DFT results

| Crystal | Symmetry | Case | Theory | Remark | Formation enthalpy [eV/atom] | experiment |
|---|---|---|---|---|---|---|
| HfZrSe4 | C2/m | - | PET-OMat-S (machine-learned potential) | doubtful: it includes the strain energy of another functional's geometry | -1.33 | - |
| MgNaCsSe2 | P-4m2 | - | DFT (r2SCAN) | - | -0.97 | - |
| GaIn5N6 | P-4m2 | - | DFT (LDA) | doubtful: it includes the strain energy of another functional's geometry | -0.27 | - |
| HgBe3S2Te2 | R3m | - | PBEsol+D3(BJ) | - | -0.40 | - |
| Pb3Zr2O7 | I4/mmm | - | LAK | doubtful: it includes the strain energy of another functional's geometry | -2.52 | - |
| V2CdO4 | I41/a | - | PBE+U | - | -2.24 | - |
| LiCdBi | F-43m | - | vdW-DF-cx | - | -0.19 | - |
| SnSi2O6 | C2 | - | revPBE+D3 | doubtful: it includes the strain energy of another functional's geometry | -2.17 | - |
| Co3Te4 | Fd-3m | - | DFT (r2SCAN) | doubtful: it includes the strain energy of another functional's geometry | -0.10 | - |
| Gd3CSb | Pm-3m | - | DFT (PBE) | - | -0.66 | - |
| Sr2RuSnO6 | I4/m | - | DFT (r2SCAN) | doubtful: it includes the strain energy of another functional's geometry | -2.22 | - |
| SnHfBa4O8 | C2/m | - | DFT (LDA) | - | -3.14 | - |
| BaAl2TiO6 | R32 | - | MACE-MPA-0 (machine-learned potential) | - | -2.78 | - |
| Sn3SSeTe | C2 | C2 configuration, 57% heteroatomic pairs | PET-OMat-S (machine-learned potential) | - | -0.37 | - |
| Pb2FeSi2O7 | P-421m | - | PBE+U | - | -2.43 | - |
| Mg3S2Se | I-4m2 | - | PBE+D3(BJ) | - | -1.34 | - |
| Hf2LaKO6 | P4/mmm | - | revPBE | - | -3.06 | - |
| ordered In0.25Ga0.75S | P3m1 | - | vdW-DF-cx | doubtful: it includes the strain energy of another functional's geometry | -0.77 | - |
| Ag7Li | Fm-3m | - | DFT (PBEsol) | - | -0.07 | - |
| VW2CN2 | P3m1 | - | DFT (PBEsol) | - | -0.60 | - |
| BiAgCl4 | C2/m | - | optB88-vdW | doubtful: it includes the strain energy of another functional's geometry | -0.97 | - |
| RuSrO3 | Imma | - | vdW-DF-cx | doubtful: it includes the strain energy of another functional's geometry | -2.06 | - |
| inverse Heusler Mn2CoGe | F-43m | - | DFT (PBE) | doubtful | -0.16 | - |
| AgCuNiBi | F-43m | - | DFT (LDA) | - | 0.29 | - |
| Li4AgF5 | I4/mmm | - | DFT (PBE) | - | -2.45 | - |
| AlPO4 | I-4 | - | DFT (PBE) | - | -2.69 | AlPO4 (phase not stated): formation enthalpy = -1733 kJ/mol, or -2.994 eV/atom (298 K) |
| ordered Cd0.5Hg0.5Te0.875Se0.125 | P3m1 | - | RPBE | doubtful: it includes the strain energy of another functional's geometry | -0.33 | - |
| SnNiMn5Ge | Amm2 | - | PET-OMat-S (machine-learned potential) | - | 0.00 | - |
| Ni2SrSi2O8 | P-3m1 | - | PBE+U | - | -2.26 | - |
| TaTiN2 | P4/mmm | - | SevenNet-0 (machine-learned potential) | - | -1.39 | - |
| beta-Si3N4 | - | relaxed from P63/m | PBEsol+D3(BJ) | doubtful: it includes the strain energy of another functional's geometry | -1.34 | formation enthalpy = -828 kJ/mol (powder, 298.15 K, fluorine combustion calorimetry) |
| Cu4SiP10 | R3m | - | DFT (PBEsol) | - | -0.11 | - |